First-principles data

## YCl3 (space group P63/m), -1.6% uniaxial strain along [0001]
PBEsol results
energy relative to the unstrained structure: 0.585 meV atom⁻¹
σ_uniaxial (tensile > 0): -0.554 GPa

## monoclinic F6LaLu (space group #10)
PET-MAD-S 1.6 (machine-learned potential) results
remark: without LO-TO splitting
highest-frequency Γ mode without LO–TO splitting: 459 1/cm

## tetragonal cobalt(II) fluoride (CoF2) (space group #136), strained +6.75% in shear between [100] and [001]
PBEsol results
mean NN distance: 1.978 Å
minimum first-shell coordination distance d_min of Co: 1.978 Å
maximum first-shell Co–neighbour separation r_max: 2.072 Å

## monoclinic CdHfO7Si2 (space group #5)
PBEsol results
density: 5.678 g cm⁻³
mean NN distance: 1.723 Å
unit-cell parameter a: 6.787 Å
b-axis length: 8.564 Å
length of lattice vector c: 4.735 Å
conventional unit-cell parameter β: 102.7 °

## rhombohedral AgBr2Cu (space group #160)
PBE results
calculated bandgap: 0.4 eV

## YScGaN3 (space group I4mm), on the lattice of YScAlN3
PBEsol results
hole effective mass (harmonic mean over directions): 0.373 m_e

## orthorhombic CHfN4Zr4 (space group #44)
PBEsol results
maximum first-shell Hf–neighbour separation r_max: 2.282 Å

## trigonal Mg3Pb3S5Se (space group #156)
PET-OMAD-S (machine-learned potential) results
heat of formation: -1.0 eV atom⁻¹

## tetragonal MnNi6Pt5 (space group #123), under biaxial strain of -2% in the (001) plane
r2SCAN results
magnetic moment: 0.9 μB/atom

## tetragonal erbium niobate (ErNbO4) (space group #119)
PBEsol+U results
largest atomic spin magnetic moment: 2.957 μB

## TiCrP (space group P-62m)
r2SCAN results
unit-cell parameter a: 6.380 Å
length of lattice vector c: 3.230 Å
density: 5.724 g cm⁻³
mean NN distance: 2.396 Å
minimum first-shell coordination distance d_min of P: 2.288 Å
maximum first-shell P–neighbour separation r_max: 2.525 Å
experimental value: a = 6.4, c = 3.29 Å (diffraction)

## rhombohedral Al2AsP (space group #160)
MACE-MPA-0 (machine-learned potential) results
heat of formation: -0.6 eV atom⁻¹

## SiGe (space group P3m1), at 2 GPa
PET-OMAD-S (machine-learned potential) results
remark: without LO-TO splitting
highest-frequency Γ mode without LO–TO splitting: 488 1/cm
experimental value: Si0.5Ge0.5 (diamond-type random alloy, Fd-3m): highest zone-centre phonon = 490 cm⁻¹ (film, 300 K, Raman scattering)

## CrB2 (space group P63/mmc)
r2SCAN+rVV10 results
calculated bandgap: 0.0 eV
experimental value: CrB2 (P6/mmm): band gap = 0 eV (a metal, no gap)

## tetragonal CLLC (Cs2LiLaCl6) (space group #123), under biaxial strain of -2% in the (001) plane
PBE results
energy relative to the unstrained structure: 4.398 meV atom⁻¹
⟨σ_∥⟩ (tension positive): -0.833 GPa

## trigonal Hg2Te3Zn (space group #156)
PBEsol results
remark: doubtful: the k-mesh, or the interpolation on it, may be too coarse
VRH shear modulus G: 14.76 GPa
Young's modulus E in the Hill approximation: 39.82 GPa
elastic tensor component C11: 64.95 GPa
elastic tensor component C12: 35.68 GPa
elastic tensor component C13: 29.18 GPa
elastic tensor component C33: 76.60 GPa

## monoclinic CdS3SeZn3 (space group #6)
Stillinger-Weber (force field) results
incompressibility: 77 GPa

## triclinic BaO6V2Y (space group #2)
PBE+U results
magnetic moment: 0.3 μB/atom

## Pd2GeSi (space group P21/m)
PET-OMat-S (machine-learned potential) results
incompressibility: 133 GPa

## La2ScAlO6 (space group P4/mmm)
vdW-DF2 results
calculated bandgap: 3.1 eV

## tetragonal Al2O6SrTi (space group #123)
r2SCAN results
average electron effective mass: 0.99 m_e

## NbTaMo2 (space group Fm-3m)
PBEsol results
density: 11.86 g cm⁻³
mean NN distance: 2.767 Å
unit-cell parameter a: 6.390 Å
avg. NN distance at the Ta site (8 neighbors): 2.767 Å

## LiFePO4 (space group Pnma), -1% biaxial strain in the (001) plane
LAK results
magnetic moment: 0.6 μB/atom
experimental value: unstrained LiFePO4 (orthorhombic olivine, Pnma): saturation moment per atom = 0.6286 μB (single crystal, in a saturating field, 5 K, pulsed-field magnetization)

## orthorhombic lithium aluminum telluride (LiAlTe2) (space group #38)
PBE+D3 results
heat of formation: -0.5 eV atom⁻¹

## trigonal BaO9Sr2Zr3 (space group #164)
HSE06 results
calculated E_g^dir: 5.039 eV

## 3R-WS2 (space group R3m), -1.5% biaxial strain in the (0001) plane
MS2 results
calculated E_g^dir: 2.203 eV
experimental value: unstrained WS2 (3R, R3m): smallest direct gap = 2.06 eV (77 K, A exciton transition energy, exciton binding not added)

## trigonal TaTiW2 (space group #164), ε = +2% along [11-20], all other strain components zero
EAM (force field) results
energy relative to the unstrained structure: 7.231 meV atom⁻¹
σ_uniaxial (tensile > 0): 6.792 GPa

## tetragonal Ca2FeO6Ta (space group #123), keeping the Pb2FeTaO6 lattice
PBE results
density of states within about 0.2 eV of the Fermi energy: 0.293 states/eV per atom
spin polarization ratio near the Fermi energy: -45.67 %
largest atomic spin magnetic moment: 3.272 μB

## orthorhombic Co7Fe (space group #35)
PBE results
density of states within about 0.2 eV of the Fermi energy: 0.882 states/eV per atom
spin polarization ratio near the Fermi energy: -65.36 %
largest atomic spin magnetic moment: 2.551 μB

## tetragonal CrFePt2 (space group #123)
PBEsol results
magnetic moment: 0.0 μB/atom

## MnFe2Pd4Ni5 (space group Pmm2), +1.2% biaxial strain in the (100) plane
PBEsol results
density of states within about 0.4 eV of the Fermi energy: 0.781 states/eV per atom
spin polarization ratio near the Fermi energy: -43.60 %
largest atomic spin magnetic moment: 3.682 μB
energy relative to the unstrained structure: 2.748 meV atom⁻¹
⟨σ_∥⟩ (tension positive): 2.880 GPa

## rhombohedral Mg2O6SiSn (space group #146)
MACE-MPA-0 (machine-learned potential) results
VRH shear modulus G: 84.71 GPa
Young's modulus E in the Hill approximation: 214.9 GPa
elastic tensor component C11: 322.9 GPa
elastic tensor component C12: 125.0 GPa
elastic tensor component C13: 66.63 GPa
elastic tensor component C33: 253.8 GPa